DFT results

1. perovskite-type SrTiO₃ in which zinc replaces 1 of the titanium atoms and lanthanum replaces 2 of the strontium atoms in 8 formula units, stress-free P1 cell, most stable ordering found, pseudocubic frame with a ≤ b ≤ c: DFT-LDA (remark: not checked against measurements) lattice parameter along the a axis 3.854 angstrom, unit-cell edge length b 3.862 angstrom, length of lattice vector c 3.878 angstrom, formula unit volume Vfu 57.73 Å3, average bond angle at anions shared by neighboring octahedra 165.1 deg, largest departure of a unit-cell angle from 90° 0.3 deg
2. wurtzite AlN with Y on 16.7% of the cation sites, with the dopants confined to every second basal plane, stress-free, Al40Y8N48 cell: DFT (PBEsol) (remark: not checked against measurements) cell parameter a 3.229 angstrom, unit-cell dimension along the c axis 5.098 angstrom
3. ZrNi₂Al₅ [I4/mmm, No. 139]: RPBE unit-cell edge length a 4.053 angstrom, length of lattice vector c 14.7011 angstrom [observed: a = 4.01 Å (tetragonal)]
4. polar orthorhombic (Pca21) Hf₀.₅Zr₀.₅O₂ with Y on 3.12% of the cation sites and Ta on 3.12% of the cation sites, fully relaxed Hf₁₅Zr₁₅YTaO₆₄ supercell, one special quasi-random structure: DFT (PBEsol) (remark: not checked against measurements) cell parameter a 5.246 angstrom, cell parameter b 5.039 angstrom, unit-cell dimension along the c axis 5.062 angstrom
5. Sc-substituted GaN in the rocksalt structure (Sc cation-site fraction 66.7%), fully relaxed Sc₃₂Ga₁₆N₄₈ supercell, one special quasi-random structure: DFT-LDA cell parameter a 4.359 angstrom
6. polar orthorhombic (Pca21) HfO₂ with Y on 6.25% of the cation sites and compensating vacancies on 1.56% of the O sites, (001) film, -3% biaxial strain, one Hf₃₀Y₂O₆₃ SQS: r2SCAN meta-GGA (remark: not checked against measurements) cell parameter a 5.103 angstrom, cell parameter b 4.894 angstrom, unit-cell dimension along the c axis 5.192 angstrom
7. (Mg, Hf)-codoped w-AlN with Mg on 16.7% and Hf on 16.7% of cation sites, (0001) film, +3% biaxial strain, one Al₃₂Mg₈Hf₈N₄₈ SQS: DFT-LDA (remark: not checked against measurements) cell parameter a 3.315 angstrom, unit-cell dimension along the c axis 4.768 angstrom
8. TaZn₂ [P6₃/mmc, No. 194]: r2SCAN meta-GGA unit-cell edge length a 5.009 angstrom, length of lattice vector c 8.034 angstrom [observed: a = 5.07, c = 8.21 Å (MgZn2 type (C14))]
9. polar orthorhombic (Pca21) ZrO2 with Al on 3.12% of the cation sites and Ta on 3.12% of the cation sites, stress-free, one quasi-random Zr30AlTaO64 cell: r2SCAN+rVV10 (remark: not checked against measurements) cell parameter a 5.269 angstrom, cell parameter b 5.042 angstrom, unit-cell dimension along the c axis 5.069 angstrom
10. CsCl-type YAl: RPBE unit-cell edge length a 3.636 angstrom [observed: a = 3.754 Å (CsCl type, 298 K)]
11. wurtzite AlN with Mg on 4.17% of the cation sites and Hf on 4.17% of the cation sites, stress-free, one quasi-random Al44Mg2Hf2N48 cell: r2SCAN+rVV10 (remark: not checked against measurements) cell parameter a 3.136 angstrom, unit-cell dimension along the c axis 4.991 angstrom
12. wurtzite Al0.75Sc0.25N with O on 6.25% of the anion sites and compensating vacancies on 2.08% of the cation sites, (0001) film at +1% biaxial strain, one quasi-random Al35Sc12N45O3 cell: r2SCAN meta-GGA (remark: not checked against measurements) cell parameter a 3.257 angstrom, unit-cell dimension along the c axis 4.964 angstrom
13. wurtzite AlN with 16.7% Gd on the cation sublattice, (0001) film, +2% biaxial strain, one Al₄₀Gd₈N₄₈ SQS: r2SCAN meta-GGA (remark: not checked against measurements) cell parameter a 3.297 angstrom, unit-cell dimension along the c axis 5.037 angstrom
14. rutile TiO2, (111) film at -1% biaxial strain, space group C2/m, the ideal rutile cell's axes a ≤ b: r2SCAN+rVV10 (remark: not checked against measurements) lattice parameter along the a axis 4.550 angstrom, unit-cell edge length b 4.550 angstrom, length of lattice vector c 2.954 angstrom, formula unit volume Vfu 30.58 Å3, largest departure of a unit-cell angle from 90° 0.7 deg
15. cubic ZrN: r2SCAN meta-GGA unit-cell edge length a 4.586 angstrom [observed: a = 4.56 Å (NaCl type)]
16. wurtzite GaN with Mg on 16.7% of the cation sites and Ti on 16.7% of the cation sites, (0001) film at 0% biaxial strain, one quasi-random Ga32Mg8Ti8N48 cell: DFT (PBEsol) (remark: not checked against measurements) cell parameter a 3.233 angstrom, unit-cell dimension along the c axis 5.184 angstrom
17. polar orthorhombic (Pca21) Hf₀.₅Zr₀.₅O₂ with Ba on 3.12% of the cation sites and compensating vacancies on 1.56% of the O sites, (001) film, 0% biaxial strain, one Zr₁₆Hf₁₅BaO₆₃ SQS: DFT-LDA (remark: not checked against measurements) cell parameter a 5.217 angstrom, cell parameter b 4.999 angstrom, unit-cell dimension along the c axis 5.040 angstrom
18. Ti₂AlC MAX phase [P6₃/mmc, No. 194]: r2SCAN meta-GGA unit-cell edge length a 3.055 angstrom, length of lattice vector c 13.715 angstrom [observed: a = 3.04, c = 13.6 Å (powder, XRD)]
19. rocksalt (RS) GaN supercell with substitutional doping of 2.08 Be per 100 cations and 2.08 O per 100 anions, fully relaxed Ga₄₇BeN₄₇O supercell, one special quasi-random structure: DFT-LDA (remark: not checked against measurements) cell parameter a 4.180 angstrom
20. layered perovskite Sr₂TiO₄ (Ruddlesden-Popper type) with Hf occupying 2 of the Ti sites in every 4 formula units, lowest arrangement found, stress-free, space group P21/c, the ideal Ruddlesden-Popper cell's axes a ≤ b: r2SCAN+rVV10 (remark: not checked against measurements) lattice parameter along the a axis 3.979 angstrom, unit-cell edge length b 3.979 angstrom, length of lattice vector c 12.614 angstrom, formula unit volume Vfu 99.85 Å3, average bond angle at anions shared by neighboring octahedra 176.1 deg
21. (Ca, Si)-codoped w-AlN with Ca on 16.7% and Si on 16.7% of cation sites, fully relaxed Al₃₂Ca₈Si₈N₄₈ supercell, one special quasi-random structure: DFT-LDA (remark: not checked against measurements) cell parameter a 3.162 angstrom, unit-cell dimension along the c axis 5.036 angstrom
22. planar-constrained hexagonal h-Zn₀.₆₇Mg₀.₃₃O doped with Y on 4.17% of cation sites and charge-balanced by 2.08% cation vacancies, fully relaxed Zn₂₉Mg₁₆Y₂O₄₈ supercell, one special quasi-random structure: DFT-LDA (remark: not checked against measurements) cell parameter a 3.429 angstrom, unit-cell dimension along the c axis 4.320 angstrom
23. wurtzite AlN with Be on 4.17% of the cation sites and Zr on 4.17% of the cation sites, stress-free, one quasi-random Al44Be2Zr2N48 cell: DFT-LDA (remark: not checked against measurements) cell parameter a 3.102 angstrom, unit-cell dimension along the c axis 4.936 angstrom
24. polar orthorhombic (Pca21) Hf0.5Zr0.5O2 with Ce on 3.12% of the cation sites, stress-free, one quasi-random Zr16Hf15CeO64 cell: HSE06 hybrid DFT (remark: not checked against measurements) cell parameter a 5.266 angstrom, cell parameter b 5.059 angstrom, unit-cell dimension along the c axis 5.086 angstrom
25. MgCu₄In [F4̄3m, No. 216]: DFT (PBEsol) unit-cell edge length a 6.9593 angstrom [observed: a = 7.059 Å (X-ray diffraction)]
26. layered hexagonal AlN (constrained planar) with 25% of the cations replaced by Y in complete columns along the c axis, fully relaxed Al₃₆Y₁₂N₄₈ supercell: DFT (PBEsol) (remark: not checked against measurements) cell parameter a 3.443 angstrom, unit-cell dimension along the c axis 4.524 angstrom
27. perovskite CaHfO3, stress-free, space group Pnma, pseudocubic axes a ≤ b ≤ c: r2SCAN+rVV10 lattice parameter along the a axis 3.971 angstrom, unit-cell edge length b 3.980 angstrom, length of lattice vector c 3.980 angstrom, formula unit volume Vfu 62.87 Å3
28. ScGe [Cmcm, No. 63]: DFT (PBEsol) unit-cell edge length a 3.977 angstrom, cell parameter along the b axis 10.0007 angstrom, length of lattice vector c 3.7367 angstrom [observed: a = 4.007, b = 10.06, c = 3.762 Å (powder, diffraction, on the paper's own axes)]
29. Zr-substituted rutile TiO₂ (1 Zr_Ti per 8-f.u. cell), (110) film at -2% biaxial strain, space group Imm2, the ideal rutile cell's axes a ≤ b: DFT (PBEsol) (remark: not checked against measurements; for one orientation of the dopants) lattice parameter along the a axis 4.618 angstrom, unit-cell edge length b 4.618 angstrom, length of lattice vector c 2.921 angstrom, formula unit volume Vfu 31.14 Å3, largest departure of a unit-cell angle from 90° 1.1 deg
30. Sr₄Hf₃O₁₀ (Ruddlesden-Popper), sp. gr. P21/c, zero external stress, indexed on the ideal Ruddlesden-Popper cell, b ≥ a: DFT-LDA (remark: this method missed its lab check; the Ruddlesden-Popper cell can't hold tilts that may lower it) lattice parameter along the a axis 4.044 angstrom, unit-cell edge length b 4.044 angstrom, length of lattice vector c 28.648 angstrom, formula unit volume Vfu 234.22 Å3
31. halite-structured Al₀.₆₇Sc₀.₃₃N with a cation-site Zn occupancy of 6.25% and compensating nitrogen vacancies making up 2.08% of the N sublattice, fully relaxed Al₂₉Sc₁₆Zn₃N₄₇ supercell, one special quasi-random structure: r2SCAN meta-GGA (remark: not checked against measurements) cell parameter a 4.238 angstrom
32. wurtzite AlN with 33.3% In on the cation sublattice, (0001) film, -3% biaxial strain, one Al₃₂In₁₆N₄₈ SQS: DFT-LDA (remark: not checked against measurements) cell parameter a 3.123 angstrom, unit-cell dimension along the c axis 5.294 angstrom